DFT results

| formula | space group | functional | result | expt. |
|---|---|---|---|---|
| Os2HfSc | #225 | DFT (r2SCAN) | net moment 0.00 μB per atom | - |
| Cs4CdSb2Cl12 | R-3m | hybrid DFT (HSE06) | calculated least direct gap 3.25 eV | - |
| TiO2 | #194 | DFT (PBE) | volume 30.5 Å³ per atom | TiO2 (P42/mnm): volume 10.40 Å³/atom (diffraction) |
| OH2Br2Cl2 | #8 | optB86b-vdW | net moment 0.00 μB per atom | - |
| BeLiN | #14 | r2SCAN+rVV10 | density 1.99 g/cm³; cohesive energy 4.46 eV/atom | - |
| IrTeI | P3m1 | hybrid DFT (HSE06) | calculated least direct gap 1.79 eV; calculated band gap with spin-orbit coupling 1.26 eV | - |
| Sn2Mg2Ba | #129 | DFT (r2SCAN) | calculated band gap 0.00 eV | - |
| IrSr2K3O6 | #12 | DFT (r2SCAN) | volume 16.1 Å³ per atom | - |